perovskite SrBiO3 by Boltzmann equation in r²SCAN => ratio of coherence conductivity κ_c to total lattice thermal conductivity κ_L at room temperature (BTE with the r2SCAN functional) 28.95 %, r2SCAN Boltzmann-transport lattice thermal conductivity anisotropy (highest/lowest direction) at room temperature 1.09, lowest directional κ_L at room temperature (r2SCAN, phonon BTE) 1.82 W/(m K), average phonon broadening relative to mode frequency at room temperature from the BTE with the r2SCAN functional 5.59 %, κ_l,avg at room temperature (r²SCAN) 1.9 W/(m K)
kyanite (Al2SiO5) in P-1 by Boltzmann equation in r²SCAN => ratio of coherence conductivity κ_c to total lattice thermal conductivity κ_L at room temperature (BTE with the r2SCAN functional) 3.57 %, r2SCAN Boltzmann-transport lattice thermal conductivity anisotropy (highest/lowest direction) at room temperature 1.24, lowest directional κ_L at room temperature (r2SCAN, phonon BTE) 21.49 W/(m K), average phonon broadening relative to mode frequency at room temperature from the BTE with the r2SCAN functional 0.77 %, isotropic average of the lattice thermal conductivity tensor at room temperature (Boltzmann transport, r2SCAN meta-GGA) 23.46 W/(m K), r²SCAN κ_l,avg at room temperature and grain size d = 20 nm 6.74 W/(m K) [measured: thermal conductivity 12.3 W/(m K) (polycrystal, 308 K, steady-state)]
hexagonal Hf2InN in P6_3/mmc by Boltzmann equation in r²SCAN => ratio of coherence conductivity κ_c to total lattice thermal conductivity κ_L at room temperature (BTE with the r2SCAN functional) 0.47 %, average phonon broadening relative to mode frequency at room temperature from the BTE with the r2SCAN functional 0.75 %
KIrSe2 in P-3m1 by Boltzmann equation in r²SCAN => ratio of coherence conductivity κ_c to total lattice thermal conductivity κ_L at room temperature (BTE with the r2SCAN functional) 0.57 %, r2SCAN Boltzmann-transport lattice thermal conductivity anisotropy (highest/lowest direction) at room temperature 5.40, lowest directional κ_L at room temperature (r2SCAN, phonon BTE) 2.27 W/(m K), average phonon broadening relative to mode frequency at room temperature from the BTE with the r2SCAN functional 0.77 %, κ_l,avg at room temperature (r²SCAN) 8.93 W/(m K)
NiHfCl6 in P-31c by Boltzmann equation in r²SCAN+rVV10 => ratio of coherence conductivity κ_c to total lattice thermal conductivity κ_L at room temperature (BTE with the r2SCAN functional) 4.55 %, r2SCAN+vdW average phonon linewidth-to-frequency ratio at room temperature 2.2 %
rocksalt SrTe by Boltzmann equation in r²SCAN+rVV10 => ratio of coherence conductivity κ_c to total lattice thermal conductivity κ_L at room temperature (BTE with the r2SCAN functional) 0.48 %, r2SCAN Boltzmann-transport lattice thermal conductivity anisotropy (highest/lowest direction) at room temperature 1.00, lowest directional κ_L at room temperature (r2SCAN, phonon BTE) 11.19 W/(m K), average phonon broadening relative to mode frequency at room temperature from the BTE with the r2SCAN functional 0.83 %, isotropic average of the lattice thermal conductivity tensor at room temperature (Boltzmann transport, r2SCAN meta-GGA) 11.19 W/(m K)
cubic SnSe2 in Fd-3m by Boltzmann equation in r²SCAN => ratio of coherence conductivity κ_c to total lattice thermal conductivity κ_L at room temperature (BTE with the r2SCAN functional) 6.03 %, r2SCAN Boltzmann-transport lattice thermal conductivity anisotropy (highest/lowest direction) at room temperature 1.00, lowest directional κ_L at room temperature (r2SCAN, phonon BTE) 3.68 W/(m K), average phonon broadening relative to mode frequency at room temperature from the BTE with the r2SCAN functional 1.67 %, κ_l,avg at room temperature (r²SCAN) 3.68 W/(m K) [measured: SnSe2 (P-3m1): thermal conductivity 0.9 W/(m K) (single crystal, along c, 300 K, laser flash)]
orthorhombic BaLu2O4 in Cmcm by Boltzmann equation in r²SCAN => ratio of coherence conductivity κ_c to total lattice thermal conductivity κ_L at room temperature (BTE with the r2SCAN functional) 4.38 %, r2SCAN Boltzmann-transport lattice thermal conductivity anisotropy (highest/lowest direction) at room temperature 1.66, lowest directional κ_L at room temperature (r2SCAN, phonon BTE) 6.07 W/(m K), average phonon broadening relative to mode frequency at room temperature from the BTE with the r2SCAN functional 2.33 %, κ_l,avg at room temperature (r²SCAN) 7.48 W/(m K)
tetragonal HgGa2GeAs4 in I-42m by Boltzmann equation in r²SCAN+rVV10 => ratio of coherence conductivity κ_c to total lattice thermal conductivity κ_L at room temperature (BTE with the r2SCAN functional) 1.41 %, r2SCAN Boltzmann-transport lattice thermal conductivity anisotropy (highest/lowest direction) at room temperature 1.13, lowest directional κ_L at room temperature (r2SCAN, phonon BTE) 5.34 W/(m K), average phonon broadening relative to mode frequency at room temperature from the BTE with the r2SCAN functional 1.20 %, mean phonon thermal conductivity κ_ph at room temperature calculated using r2SCAN with van der Waals corrections 5.82 W/(m K)
monoclinic HfSi2O6 in C2/c by Boltzmann equation in r²SCAN => ratio of coherence conductivity κ_c to total lattice thermal conductivity κ_L at room temperature (BTE with the r2SCAN functional) 3.00 %, maximum-to-minimum directional phonon thermal conductivity ratio at room temperature from the r²SCAN functional 1.54, r2SCAN phonon thermal conductivity κ_ph in the direction of poorest heat conduction at room temperature 8.86 W/(m K), mean relative phonon linewidth at room temperature (r2SCAN) 1.1 %, isotropic average of the lattice thermal conductivity tensor at room temperature (Boltzmann transport, r2SCAN meta-GGA) 10.75 W/(m K)
triclinic Ca3Al3N5 in P-1 by Boltzmann equation in r²SCAN => ratio of coherence conductivity κ_c to total lattice thermal conductivity κ_L at room temperature (BTE with the r2SCAN functional) 11.00 %, r2SCAN Boltzmann-transport lattice thermal conductivity anisotropy (highest/lowest direction) at room temperature 1.39, lowest directional κ_L at room temperature (r2SCAN, phonon BTE) 4.67 W/(m K), mean relative phonon linewidth at room temperature (r2SCAN) 1.6 %, isotropic average of the lattice thermal conductivity tensor at room temperature (Boltzmann transport, r2SCAN meta-GGA) 5.38 W/(m K)
rhombohedral AlSiP in R3m by Boltzmann equation in r²SCAN => ratio of coherence conductivity κ_c to total lattice thermal conductivity κ_L at room temperature (BTE with the r2SCAN functional) 0.12 %, r2SCAN Boltzmann-transport lattice thermal conductivity anisotropy (highest/lowest direction) at room temperature 1.31, lowest directional κ_L at room temperature (r2SCAN, phonon BTE) 68.81 W/(m K), average phonon broadening relative to mode frequency at room temperature from the BTE with the r2SCAN functional 0.30 %, isotropic average of the lattice thermal conductivity tensor at room temperature (Boltzmann transport, r2SCAN meta-GGA) 83.01 W/(m K), r²SCAN κ_l,avg at room temperature and grain size d = 20 nm 11.98 W/(m K)
La2ThS5 in Pnma by Boltzmann equation in r²SCAN => ratio of coherence conductivity κ_c to total lattice thermal conductivity κ_L at room temperature (BTE with the r2SCAN functional) 10.45 %, r2SCAN Boltzmann-transport lattice thermal conductivity anisotropy (highest/lowest direction) at room temperature 1.31, lowest directional κ_L at room temperature (r2SCAN, phonon BTE) 2.10 W/(m K), average phonon broadening relative to mode frequency at room temperature from the BTE with the r2SCAN functional 2.15 %, κ_l,avg at room temperature (r²SCAN) 2.41 W/(m K)
tetragonal RbLaS4 in P4/nbm by Boltzmann equation in r²SCAN => ratio of coherence conductivity κ_c to total lattice thermal conductivity κ_L at room temperature (BTE with the r2SCAN functional) 6.04 %, r2SCAN Boltzmann-transport lattice thermal conductivity anisotropy (highest/lowest direction) at room temperature 2.11, lowest directional κ_L at room temperature (r2SCAN, phonon BTE) 1.21 W/(m K), average phonon broadening relative to mode frequency at room temperature from the BTE with the r2SCAN functional 2.30 %, isotropic average of the lattice thermal conductivity tensor at room temperature (Boltzmann transport, r2SCAN meta-GGA) 2.10 W/(m K)
orthorhombic Cs2Pd3Se4 in Fmmm by Boltzmann equation in r²SCAN => ratio of coherence conductivity κ_c to total lattice thermal conductivity κ_L at room temperature (BTE with the r2SCAN functional) 3.94 %, maximum-to-minimum directional phonon thermal conductivity ratio at room temperature from the r²SCAN functional 7.23, r2SCAN phonon thermal conductivity κ_ph in the direction of poorest heat conduction at room temperature 0.31 W/(m K), mean relative phonon linewidth at room temperature (r2SCAN) 1.5 %, isotropic average of the lattice thermal conductivity tensor at room temperature (Boltzmann transport, r2SCAN meta-GGA) 1.54 W/(m K)
calcite-type GaBO3 in R-3c by Boltzmann equation in r²SCAN => ratio of coherence conductivity κ_c to total lattice thermal conductivity κ_L at room temperature (BTE with the r2SCAN functional) 2.10 %, r2SCAN Boltzmann-transport lattice thermal conductivity anisotropy (highest/lowest direction) at room temperature 1.04, lowest directional κ_L at room temperature (r2SCAN, phonon BTE) 16.91 W/(m K), average phonon broadening relative to mode frequency at room temperature from the BTE with the r2SCAN functional 1.09 %, κ_l,avg at room temperature (r²SCAN) 17.11 W/(m K)
dolomite (CaMg(CO3)2) by Boltzmann equation in r²SCAN => ratio of coherence conductivity κ_c to total lattice thermal conductivity κ_L at room temperature (BTE with the r2SCAN functional) 5.05 %, r2SCAN Boltzmann-transport lattice thermal conductivity anisotropy (highest/lowest direction) at room temperature 1.22, lowest directional κ_L at room temperature (r2SCAN, phonon BTE) 6.25 W/(m K), average phonon broadening relative to mode frequency at room temperature from the BTE with the r2SCAN functional 1.79 %, κ_l,avg at room temperature (r²SCAN) 7.17 W/(m K) [measured: thermal conductivity 5.1 W/(m K) (polycrystal, 308 K, measured on a machined disk)]
Aurivillius-phase CaBi2Ta2O9 in Cmc2_1 by Boltzmann equation in r²SCAN => ratio of coherence conductivity κ_c to total lattice thermal conductivity κ_L at room temperature (BTE with the r2SCAN functional) 41.07 %, r2SCAN Boltzmann-transport lattice thermal conductivity anisotropy (highest/lowest direction) at room temperature 2.08, lowest directional κ_L at room temperature (r2SCAN, phonon BTE) 0.88 W/(m K), average phonon broadening relative to mode frequency at room temperature from the BTE with the r2SCAN functional 4.49 %, isotropic average of the lattice thermal conductivity tensor at room temperature (Boltzmann transport, r2SCAN meta-GGA) 1.51 W/(m K)
chalcopyrite CuAlTe2 by Boltzmann equation in r²SCAN => ratio of coherence conductivity κ_c to total lattice thermal conductivity κ_L at room temperature (BTE with the r2SCAN functional) 1.00 %, r2SCAN Boltzmann-transport lattice thermal conductivity anisotropy (highest/lowest direction) at room temperature 1.01, lowest directional κ_L at room temperature (r2SCAN, phonon BTE) 9.70 W/(m K), average phonon broadening relative to mode frequency at room temperature from the BTE with the r2SCAN functional 1.00 %, κ_l,avg at room temperature (r²SCAN) 9.8 W/(m K) [measured: thermal conductivity 5.6 W/(m K) (300 K, less the electrons' part)]
Ag2BeGeS4 in I-4 by Boltzmann equation in r²SCAN+rVV10 => ratio of coherence conductivity κ_c to total lattice thermal conductivity κ_L at room temperature (BTE with the r2SCAN functional) 12.69 %, ratio of the largest to the smallest principal lattice thermal conductivity at room temperature in r2SCAN with van der Waals interactions 1.31, vdW-corrected r2SCAN phonon thermal conductivity κ_ph in the direction of poorest heat conduction at room temperature 0.87 W/(m K), r2SCAN+vdW average phonon linewidth-to-frequency ratio at room temperature 3.4 %, isotropic average of the lattice thermal conductivity tensor at room temperature (Boltzmann transport, r2SCAN meta-GGA) 1.05 W/(m K)
Cu2GaBSe4 in I-4 by Boltzmann equation in r²SCAN => ratio of coherence conductivity κ_c to total lattice thermal conductivity κ_L at room temperature (BTE with the r2SCAN functional) 2.00 %, r2SCAN Boltzmann-transport lattice thermal conductivity anisotropy (highest/lowest direction) at room temperature 1.10, lowest directional κ_L at room temperature (r2SCAN, phonon BTE) 5.19 W/(m K), average phonon broadening relative to mode frequency at room temperature from the BTE with the r2SCAN functional 1.90 %, κ_l,avg at room temperature (r²SCAN) 5.36 W/(m K)
cubic AgTe2 in Pa-3 by Boltzmann equation in r²SCAN => ratio of coherence conductivity κ_c to total lattice thermal conductivity κ_L at room temperature (BTE with the r2SCAN functional) 19.80 %, average phonon broadening relative to mode frequency at room temperature from the BTE with the r2SCAN functional 6.95 %
cubic Mg3CdS4 in P-43m by Boltzmann equation in r²SCAN => ratio of coherence conductivity κ_c to total lattice thermal conductivity κ_L at room temperature (BTE with the r2SCAN functional) 1.82 %, r2SCAN Boltzmann-transport lattice thermal conductivity anisotropy (highest/lowest direction) at room temperature 1.00, lowest directional κ_L at room temperature (r2SCAN, phonon BTE) 12.83 W/(m K), average phonon broadening relative to mode frequency at room temperature from the BTE with the r2SCAN functional 0.93 %, isotropic average of the lattice thermal conductivity tensor at room temperature (Boltzmann transport, r2SCAN meta-GGA) 12.83 W/(m K), r²SCAN κ_l,avg at room temperature and grain size d = 20 nm 3.66 W/(m K)
rocksaline MgMoN2 by Boltzmann equation in r²SCAN => ratio of coherence conductivity κ_c to total lattice thermal conductivity κ_L at room temperature (BTE with the r2SCAN functional) 0.25 %, r2SCAN Boltzmann-transport lattice thermal conductivity anisotropy (highest/lowest direction) at room temperature 2.20, lowest directional κ_L at room temperature (r2SCAN, phonon BTE) 30.50 W/(m K), average phonon broadening relative to mode frequency at room temperature from the BTE with the r2SCAN functional 0.42 %, isotropic average of the lattice thermal conductivity tensor at room temperature (Boltzmann transport, r2SCAN meta-GGA) 55.00 W/(m K), r²SCAN κ_l,avg at room temperature and grain size d = 20 nm 13.6 W/(m K)
gamma-Ca2SiO4 in Pnma by Boltzmann equation in r²SCAN => ratio of coherence conductivity κ_c to total lattice thermal conductivity κ_L at room temperature (BTE with the r2SCAN functional) 5.75 %, r2SCAN Boltzmann-transport lattice thermal conductivity anisotropy (highest/lowest direction) at room temperature 1.70, lowest directional κ_L at room temperature (r2SCAN, phonon BTE) 5.24 W/(m K), average phonon broadening relative to mode frequency at room temperature from the BTE with the r2SCAN functional 1.45 %, isotropic average of the lattice thermal conductivity tensor at room temperature (Boltzmann transport, r2SCAN meta-GGA) 7.42 W/(m K)
La4O4SeS2 in Amm2 by Boltzmann equation in r²SCAN => ratio of coherence conductivity κ_c to total lattice thermal conductivity κ_L at room temperature (BTE with the r2SCAN functional) 3.05 %, r2SCAN Boltzmann-transport lattice thermal conductivity anisotropy (highest/lowest direction) at room temperature 2.07, lowest directional κ_L at room temperature (r2SCAN, phonon BTE) 3.87 W/(m K), average phonon broadening relative to mode frequency at room temperature from the BTE with the r2SCAN functional 1.79 %, isotropic average of the lattice thermal conductivity tensor at room temperature (Boltzmann transport, r2SCAN meta-GGA) 6.28 W/(m K), r²SCAN κ_l,avg at room temperature and grain size d = 20 nm 2.62 W/(m K)
orthorhombic ZnSeO3 in Pnma by Boltzmann equation in r²SCAN => ratio of coherence conductivity κ_c to total lattice thermal conductivity κ_L at room temperature (BTE with the r2SCAN functional) 22.33 %, r2SCAN Boltzmann-transport lattice thermal conductivity anisotropy (highest/lowest direction) at room temperature 1.24, lowest directional κ_L at room temperature (r2SCAN, phonon BTE) 1.76 W/(m K), average phonon broadening relative to mode frequency at room temperature from the BTE with the r2SCAN functional 4.79 %, κ_l,avg at room temperature (r²SCAN) 1.99 W/(m K)
monoclinic Cd2Si2AsP3 in C2 by Boltzmann equation in r²SCAN => ratio of coherence conductivity κ_c to total lattice thermal conductivity κ_L at room temperature (BTE with the r2SCAN functional) 0.74 %, r2SCAN Boltzmann-transport lattice thermal conductivity anisotropy (highest/lowest direction) at room temperature 1.09, lowest directional κ_L at room temperature (r2SCAN, phonon BTE) 9.61 W/(m K), average phonon broadening relative to mode frequency at room temperature from the BTE with the r2SCAN functional 0.94 %, isotropic average of the lattice thermal conductivity tensor at room temperature (Boltzmann transport, r2SCAN meta-GGA) 10.01 W/(m K)
tetragonal Mg4CdS5 in I-4m2 by Boltzmann equation in r²SCAN => ratio of coherence conductivity κ_c to total lattice thermal conductivity κ_L at room temperature (BTE with the r2SCAN functional) 1.13 %, maximum-to-minimum directional phonon thermal conductivity ratio at room temperature from the r²SCAN functional 2.53, r2SCAN phonon thermal conductivity κ_ph in the direction of poorest heat conduction at room temperature 5.95 W/(m K), mean relative phonon linewidth at room temperature (r2SCAN) 0.9 %, isotropic average of the lattice thermal conductivity tensor at room temperature (Boltzmann transport, r2SCAN meta-GGA) 12.03 W/(m K)
trirutile-type Al2TeO6 by Boltzmann equation in r²SCAN => ratio of coherence conductivity κ_c to total lattice thermal conductivity κ_L at room temperature (BTE with the r2SCAN functional) 1.24 %, r2SCAN Boltzmann-transport lattice thermal conductivity anisotropy (highest/lowest direction) at room temperature 1.15, lowest directional κ_L at room temperature (r2SCAN, phonon BTE) 31.07 W/(m K), average phonon broadening relative to mode frequency at room temperature from the BTE with the r2SCAN functional 0.61 %, κ_l,avg at room temperature (r²SCAN) 32.59 W/(m K)
Y2CS in R-3m by Boltzmann equation in r²SCAN+rVV10 => ratio of coherence conductivity κ_c to total lattice thermal conductivity κ_L at room temperature (BTE with the r2SCAN functional) 0.81 %, average phonon broadening relative to mode frequency at room temperature from the BTE with the r2SCAN functional 1.32 %
olivine-type Mn2SiS4 by Boltzmann equation in r²SCAN => ratio of coherence conductivity κ_c to total lattice thermal conductivity κ_L at room temperature (BTE with the r2SCAN functional) 11.72 %, average phonon broadening relative to mode frequency at room temperature from the BTE with the r2SCAN functional 2.82 %